{"compound": "Ta4C3Si", "space_group": "Pmm2", "method": "optB88-vdW", "E_f [eV per atom]": -0.1}
{"compound": "red lead", "space_group": "P21/c, monoclinic", "method": "M06-HF", "theoretical minimum direct band gap [eV]": 8.679}
{"compound": "Mg2PtRhCu4", "space_group": "I4/mmm, tetragonal", "method": "HSEsol", "remark": "without LO-TO splitting", "highest optical phonon frequency at Γ [cm-1]": 333}
{"compound": "CaFe2Al3", "space_group": "P4/mmm, tetragonal", "method": "GGA-PBEsol", "remark": "doubtful: it relaxed to a cell whose proportions differ from the given one's by over 8%; without LO-TO splitting", "highest optical phonon frequency at Γ [cm-1]": 336}
{"compound": "Mg2PbGeP2As2", "space_group": "C2, monoclinic", "method": "r²SCAN", "average volume per atom [Å^3/atom]": 25}
{"compound": "Cd5HgSe6", "space_group": "P3m1, trigonal", "method": "GGA-PBEsol", "average volume per atom [Å^3/atom]": 28}
{"compound": "AlInGa2S4Se2", "space_group": "P1, triclinic", "method": "r2SCAN+D3(BJ)", "E_f [eV per atom]": -0.9}
{"compound": "GaAlAsBi", "space_group": "P3m1, trigonal", "method": "r²SCAN", "c44 [GPa]": 25.87, "Poisson's ratio (Voigt–Reuss–Hill average)": 0.256, "longitudinal sound velocity vl (polycrystalline) [km/s]": 4.135, "isotropic aggregate VS [km/s]": 2.366, "Debye temperature derived from elastic moduli [K]": 260.6}
{"compound": "8H-zinc sulfide", "system": "(11-20) plane strained biaxially by +0.8%", "experiment": "unstrained ZnS (8-layer polytype, P63mc): volume = 19.71 Å³/atom (diffraction)", "method": "Stillinger-Weber (force field)", "average volume per atom [Å^3/atom]": 20}
{"compound": "Zr2Co2Sn", "space_group": "Cmmm, orthorhombic", "method": "HSE", "remark": "doubtful: it relaxed to a cell whose proportions differ from the given one's by over 8%; without LO-TO splitting", "highest optical phonon frequency at Γ [cm-1]": 255}
{"compound": "ScAgGa", "space_group": "P-6m2, hexagonal", "method": "r²SCAN", "N(E) within ~0.2 eV of EF [states/eV per atom]": 0.681, "mean carrier speed at the Fermi energy [10⁵ m/s]": 4.394}
{"compound": "FeTaSe3", "space_group": "P21/m", "method": "LDA", "remark": "not the ground state; doubtful: it includes the strain energy of another functional's geometry", "E_f [eV per atom]": -0.5}
{"compound": "Na3Tl2Br5", "space_group": "C2/m, monoclinic", "method": "PET-MAD-S 1.6 (machine-learned potential)", "E_f [eV per atom]": -1.5}
{"compound": "Na2BaSnCl6", "space_group": "R3", "method": "HSE", "theoretical minimum direct band gap [eV]": 4.771}
{"compound": "MgCuAl4", "space_group": "C2/m, monoclinic", "method": "r²SCAN", "average Cu-site bond length (12 nearest neighbors) [Å]": 2.822}
{"compound": "V3GaC2", "space_group": "P63/mmc, hexagonal", "method": "r²SCAN", "room-temperature resistivity [micro-ohm cm]": 29}
{"compound": "CuAu-ordered GaAlN2", "space_group": "P-4m2, tetragonal", "method": "TASK", "theoretical minimum direct band gap [eV]": 4.160}
{"compound": "In3B2P2As3", "space_group": "R3m, rhombohedral", "method": "MACE-MPA-0 (machine-learned potential)", "remark": "without LO-TO splitting", "highest optical phonon frequency at Γ [cm-1]": 550}
{"compound": "SrMg2PAs", "space_group": "P3m1, trigonal", "method": "r²SCAN", "E_f [eV per atom]": -1.2}
{"compound": "L12 Pt3Sn", "space_group": "Pm-3m, cubic", "system": "(111) plane strained biaxially by +0.5%", "method": "HSE", "theoretical band gap [eV]": 0.0}
{"compound": "PtPd2Al", "space_group": "Fmmm, orthorhombic", "method": "rMS-RPBEl", "theoretical band gap [eV]": 0.0}
{"compound": "CuGe2Sb3", "space_group": "Cm, monoclinic", "method": "r²SCAN", "average volume per atom [Å^3/atom]": 28}
{"compound": "Ge2SeTe", "space_group": "R3m, rhombohedral", "system": "+3% (0001) biaxial strain, out-of-plane dimension fixed", "method": "rev-vdW-DF2", "strain energy [meV/atom]": 13.89, "average in-plane normal stress (+ tensile, − compressive) [GPa]": 2.626}
{"compound": "RbGeH2", "space_group": "C2, monoclinic", "method": "r²SCAN", "mh* (harmonic average over directions) [m0]": 1.902}
{"compound": "orthorhombic silicon disulfide", "method": "DD-RSH-CAM", "theoretical minimum direct band gap [eV]": 5.673}
{"compound": "Cu2Al", "space_group": "C2/m, monoclinic", "method": "PET-MAD-S 1.6 (machine-learned potential)", "lowest optical phonon frequency at Γ (imaginary shown as negative) [cm-1]": 111.1}
{"compound": "MgZn3S4", "space_group": "Amm2, orthorhombic", "method": "r²SCAN", "lattice parameter a [Å]": 3.856, "b [Å]": 7.719, "lattice constant c [Å]": 10.93, "mass per unit volume [g/cm3]": 3.561, "average nearest-neighbour interatomic distance [Å]": 2.347}
{"compound": "InCu3O2", "space_group": "R-3m, rhombohedral", "method": "HSE", "theoretical band gap [eV]": 0.0}
{"compound": "Cs2AuAs", "space_group": "Cmcm, orthorhombic", "system": "+1.5% (001) biaxial strain, out-of-plane dimension fixed", "method": "GGA-PBEsol", "remark": "doubtful", "average electronic part of the relative permittivity": 7.451, "static refractive index n(0) averaged over directions": 2.730}
{"compound": "Rh3Ir", "space_group": "Pm-3m", "system": "+3% uniaxial strain along [001]", "method": "GAM", "lowest optical phonon frequency at Γ (imaginary shown as negative) [cm-1]": 155.9}
{"compound": "Sr3CaSe8", "space_group": "P2, monoclinic", "system": "uniaxial strain ∥ [001]: +1.6%", "method": "PET-MAD-S 1.6+D3(BJ) (machine-learned potential)", "average volume per atom [Å^3/atom]": 28}
{"compound": "antifluorite sodium oxide", "experiment": "volume = 14.25 Å³/atom (diffraction)", "method": "LDA", "average volume per atom [Å^3/atom]": 13}